Simulation summary

Formula	Space group	Case	Functional	Remark	Result	measured
beta-PbO₂	P4₂/mnm	-	B3LYP	-	lattice constant a 5.040 Å; lattice constant c 3.406 Å	a = 4.96, c = 3.39 Å (C4 (rutile) type)
ferroelectric NaNO₂	-	-	revPBE+D3	-	calculated band gap 2.50 eV	optical gap = 3.14 eV (293.15 K, optical absorption edge)
IrS₂	Pnma	-	HSEsol	-	calculated least direct gap 1.44 eV	optical gap = 0.9 eV (orthorhombic, polycrystal, p-type)
rock-salt LaN	Fm3̄m	-	RPBE	-	formation energy -1.14 eV/atom	formation enthalpy = -72 kcal/mol (NaCl type)
rock-salt YbSe	Fm3̄m	-	RPBE	-	volume 26.4 Å³/atom	volume = 22.67 Å³/atom (diffraction)
FeAl₂O₄ spinel	-	-	vdW-DF-cx	-	bulk modulus 195 GPa	bulk modulus = 211 GPa
α-BiB₃O₆	-	-	r2SCANh	-	isotropic shear modulus 32.5 GPa; isotropic Young's modulus 81.2 GPa; isotropic Poisson's ratio 0.247; elastic constant C11 217 GPa; elastic constant C12 68.8 GPa; elastic constant C13 66.4 GPa	-
wurtz-kesterite Li₂ZnSnSe₄	-	geometry optimized with r2SCAN	HSE06 with spin-orbit coupling	-	calculated least direct gap 2.46 eV	band gap = 2.0 eV (monoclinic)
Gd₄GaSbS₉	Aea2	-	vdW-DF3-opt2	-	volume 22.0 Å³/atom	volume = 22.16 Å³/atom (293 K, diffraction)
ThOSe	P4/nmm	-	r2SCAN, corrected for spin-orbit coupling	-	calculated band gap 1.03 eV	band gap = 1.65 eV (single crystal, single-crystal optical absorption)
InTe	Fm-3m	-	BLYP	without LO-TO splitting	highest zone-center phonon frequency 52 cm-1	-
SrGa₂O₄	P2₁/c	-	r2SCAN+rVV10	-	formation energy -2.50 eV/atom	-
rhombohedral CsGeCl₃	-	-	DFT (PBEsol)	-	formation energy -1.40 eV/atom	-
Ni3B	Pnma	-	revTPSS	-	volume 9.0 Å³/atom	volume = 9.48 Å³/atom (293 K, diffraction)
spinel NiCr₂O₄	Fd3̄m	-	PBE+D3	D3 may have made this false	calculated band gap 0.00 eV	optical gap = 1.8 eV (spinel, ceramic, 298 K, direct-transition plot, UV-Vis absorption)
Ni₂B	I4/mcm	-	r2SCAN+rVV10	-	volume 8.5 Å³/atom	volume = 8.82 Å³/atom (diffraction)
InN	-	-	revTPSS	-	longitudinal speed of sound 5.35 km/s; transverse speed of sound 2.66 km/s; Debye temperature 355 K	Debye temperature = 660 K (298 K)
Yb₂Ni₁₂P₇	P6̄	-	r2SCANh	-	net magnetic moment 0.10 μB/atom	-
tetragonal FeSe	-	-	r2SCAN meta-GGA	-	longitudinal speed of sound 2.76 km/s; transverse speed of sound 1.67 km/s; Debye temperature 173 K	Debye temperature = 200 K (roughly, from the speeds of sound, on a single crystal)
CsCl-type TlBr	-	-	BLYP	negative for an imaginary frequency, so the structure is unstable in this method	TO phonon at Γ -27.4 cm⁻¹	zone-centre TO phonon = 43 cm⁻¹ (table mostly at 300 K)
tetragonal LiYF₄	-	geometry optimized with r2SCAN	CAM-B3LYP	-	calculated band gap 13.56 eV	band gap = 10.0 eV (scheelite)
ZrSiS	P4/nmm	-	OFR2	-	isotropic shear modulus 97.9 GPa; isotropic Young's modulus 238 GPa; isotropic Poisson's ratio 0.214; elastic constant C11 270 GPa; elastic constant C12 77.4 GPa; elastic constant C13 82.5 GPa	-
hcp Lu	-	-	PBE+D3	-	lattice constant a 3.457 Å; lattice constant c 5.377 Å	a = 3.5, c = 5.55 Å (hcp, 298 K)
NbN	Fm3̄m	-	r2SCANh	-	isotropic shear modulus 137 GPa; isotropic Young's modulus 362 GPa; isotropic Poisson's ratio 0.321; elastic constant C11 715 GPa; elastic constant C12 148 GPa; elastic constant C13 148 GPa	shear modulus = 165 GPa (Voigt average of elastic constants measured by neutron scattering), Young's modulus = 360 GPa (cubic, 298 K), Poisson's ratio = 0.26 (sound velocity), C11 = 608 GPa (295 K, neutron scattering), C12 = 134 GPa (295 K, neutron scattering)
orthorhombic OsB₂	Pmmn	-	PBE+D3	-	elastic constant C33 802 GPa; elastic constant C44 216 GPa; elastic constant C66 202 GPa	-
skutterudite CoP₃	-	-	r2SCAN+D4	-	lattice constant a 7.664 Å	a = 7.707 Å
Cu2NiSn	Fm-3m	-	LAK	-	formation energy 0.16 eV/atom	Cu2NiSn (alloy, Fm-3m): formation enthalpy = -0.1461 eV/atom (298 K, tin solution drop calorimetry)
Rb₂CuCl₄	Cmce	-	vdW-DF2	-	spin moment of Cu 0.51 μB	-
CsSCN	Pnma	-	r2SCAN+rVV10, at 300 K with vibrations	-	volume 26.5 Å³/atom	volume = 26.31 Å³/atom (diffraction)
chalcopyrite MgSiP₂	-	-	DFT-LDA	-	formation energy -0.43 eV/atom	-
cubic Y₂O₃	-	-	DFT (PBE)	-	lattice constant a 10.660 Å	a = 10.6 Å (bixbyite, phase in directionally solidified NiO-Y2O3 eutectic, X-ray diffraction)
C15 HfCo₂	-	-	revTPSS	-	volume 13.1 Å³/atom	volume = 13.68 Å³/atom (diffraction)